Calculated properties

Crystal & Symmetry & System & Method & Result & measured \\
\hline
MgO & Fm-3m & - & GW (G₀W₀@PBE) & theoretical lowest direct bandgap 7.225 eV & band gap 7.8 eV \\
Ca3FeGe2O8 & C2/c & - & PBE+U & formation enthalpy -2.64 eV atom⁻¹ & - \\
Ge9Si & I-4m2 & - & DFT (PBEsol) & elastic stiffness constant C33 119.9 GPa; elastic stiffness constant C44 62.00 GPa & - \\
Cu2Sb2Se5 & - & sheet, +2% biaxial strain in its plane & WC & DOS near E_F (about ±0.2 eV) 0.676 states/eV per atom & - \\
SiSI2 & C2/m & uniaxially strained by +3% along [010] & rVV10 & longest S–neighbour distance in the first coordination sphere 2.073 Å; average strain perpendicular to the loading direction -1.344 % & - \\
InGaP2 & P3m1 & - & PET-OMat-S+D3(BJ) (machine-learned potential) & elastic stiffness constant C44 31.61 GPa; Poisson's ratio (Voigt–Reuss–Hill average) 0.277; theoretical Vickers hardness (H_v, empirical model) 5.599 GPa; longitudinal acoustic velocity (polycrystalline average) 5.178 km s⁻¹; isotropic aggregate V_S 2.878 km s⁻¹; Debye temperature from elastic constants 336.2 K & - \\
Nb3MoS7Se & P3m1 & (0001) biaxial strain, ε = +0.5% & GFN1-xTB (tight binding) & volume 16.9 Å³/atom & - \\
Co3NiSi8 & Cmmm & - & SevenNet-l3i5 (machine-learned potential) & volume 12.9 Å³/atom & - \\